DFT results

Formula; Space group; Case; Theory; Remark; Result; experiment
CoCuAl; No. 156; -; DFT (PBEsol); -; "DOS near EF (about ±0.2 eV) 0.873 states/eV per atom; average band velocity magnitude at EF 2.590 10⁵ m/s; DOS spin polarization near EF -43.04 %; shear modulus (VRH average) 59.55 GPa; Hill-averaged Young's modulus 157.9 GPa; C11 245.4 GPa"; -
wurtzite GaN; P63mc; -0.5% uniaxial strain along [0001]; Tersoff (force field); -; atomic volume 11.3 Å3/atom; unstrained GaN (P63mc): volume 11.52 Å³/atom (diffraction)
ScAlN2; No. 166; -; DFT (PBEsol); -; calculated lowest direct band-gap energy E_dir 2.492 eV; -
Ti3W3Al2C4; P-3m1; -; DFT (PBE); -; DOS near EF (about ±0.4 eV) 0.357 states/eV per atom; -
HfN; No. 194; -; DFT (PBE); -; atomic volume 11.7 Å3/atom; HfN (Fm-3m): volume 11.53 Å³/atom (diffraction)
HfNb; No. 221; -; PW91; doubtful: it includes the strain energy of another functional's geometry; total energy with respect to the CuPt structure type -91.11 meV/atom; -
TaSbO5; No. 107; -; DFT (PBEsol); -; calculated lowest direct band-gap energy E_dir 1.932 eV; -
Hf3NbO8; No. 38; -3% uniaxial deformation along [010]; PET-OMat-S (machine-learned potential); -; "strain energy 7.191 meV/atom; applied uniaxial stress (σ > 0 for tension) -6.897 GPa"; -
2H-ScCuO2; P63/mmc; -0.8% biaxial strain in the (0001) plane; hybrid DFT (HSE06); doubtful: the step to a band edge, which was taken from another method's bands, may not hold here; calculated band-gap energy 3.79 eV; unstrained ScCuO2 (phase not stated): optical gap 3.3 eV
β-Ga2Se3; -; (001) in-plane biaxial strain of -0.75%; HSE06@PBE; -; calculated band-gap energy 1.98 eV; unstrained Ga2Se3 (Cc): band gap 2.28 eV (optical absorption edge)
TiZrO4; No. 65; -; DFT (r2SCAN); without LO-TO splitting; highest phonon wavenumber at q = 0 (without LO–TO splitting) 797 cm⁻¹; TiZrO4 (alloy, Pbcn): highest zone-centre phonon 799 cm⁻¹ (Raman spectroscopy)
BaCo2PAs; I4mm; -; DFT-LDA; -; magnetization M 0.00 μ_B/atom; -
CoNi3Si8; Cmmm; -1.5% uniaxial strain along [001]; GFN1-xTB (tight binding); -; "strain energy 0.547 meV/atom; applied uniaxial stress (σ > 0 for tension) -0.468 GPa"; -
InGa3Se2S2; No. 156; (0001) in-plane biaxial strain of +2%; DFT-LDA; -; calculated lowest direct band-gap energy E_dir 0.431 eV; -
SnS; No. 225; same cell size and shape as PbS; DFT (r2SCAN); -; "shear modulus (VRH average) 28.63 GPa; Hill-averaged Young's modulus 69.75 GPa; C11 97.42 GPa; C12 13.12 GPa; C44 22.00 GPa; Poisson's ratio (Voigt–Reuss–Hill average) 0.218"; unstrained SnS (Pnma): shear modulus 14.5 GPa (ultrasonic pulse echo), Young's modulus 39.6 GPa (ultrasonic pulse echo), Poisson's ratio 0.37 (ultrasonic pulse echo)
hexagonal FeNiGe; -; +2.4% biaxial strain parallel to (11-20), zero out-of-plane strain; DFT-LDA; -; magnetization M 0.60 μ_B/atom; -